Simulation summary

CuPbVF7 in C2 by PBE+U → formation energy per atom -2.62 eV/atom
Mo1 S4 W1 in P-3m1 by DFT-LDA (remark: doubtful: it includes the strain energy of another functional's geometry) → formation energy per atom -1.06 eV/atom
cubic KSnI3 by SevenNet-0 (machine-learned potential) → formation energy per atom -0.99 eV/atom
Ge1 Mo1 Si7 W3 in Pmm2, shear strain of +1.5% between the [001] and [010] directions by r2SCAN meta-GGA → mean nearest-neighbor separation 2.585 Å, shortest W–neighbor distance in the first coordination shell 2.592 Å, longest W–neighbour distance in the first coordination sphere 2.680 Å
rock-salt NaCl in Fm-3m, +2% uniaxial strain along [001] by DFT (PBEsol) (remark: without LO-TO splitting) → maximum zone-center phonon frequency (no LO-TO splitting) 177 cm⁻¹ [experimental value: NaCl (Fm-3m): highest zone-centre phonon 164 cm⁻¹ (film, far-infrared transmission)]
C3 Nb1 Ta1 Ti1 in P-3m1, ordered, space group P-3m1, 33% unlike pairs by DFT (PBEsol) → atomic volume 10.6 A^3/atom
Ga2AlSb3 in Cm by RPBE (remark: doubtful: it includes the strain energy of another functional's geometry) → configurational energy (Imm2 ordering taken as zero) -0.295 meV/atom
P1 Rh2 in Fm-3m by DFT-LDA → electronic density of states near the Fermi level (within about 0.2 eV) 0.308 states/eV per atom, average band velocity magnitude at E_F 8.813 10⁵ m/s
Cu1 P2 Si1 in I-42d by PET-OMat-S (machine-learned potential) → atomic volume 18.0 A^3/atom
Hf1 N6 Zr5 in P2/m, biaxially strained by +1.2% in the (001) plane by DFT (PBEsol) → atomic volume 11.9 A^3/atom
CuBS2 in R3m by DFT (PBE) → calculated band gap 0.20 eV [experimental value: CuBS2 (I-42d): optical gap 3.61 eV (at an unstated temperature, by diffuse reflectance, on a powder)]
V2 W1 in Fd-3m by PET-OMAD-S (machine-learned potential) → shear modulus (VRH average) 83.24 GPa, Young's modulus (Voigt–Reuss–Hill average) 222.8 GPa, elastic stiffness constant C11 353.2 GPa, elastic stiffness constant C12 168.1 GPa, elastic stiffness constant C44 77.57 GPa, ν_H 0.338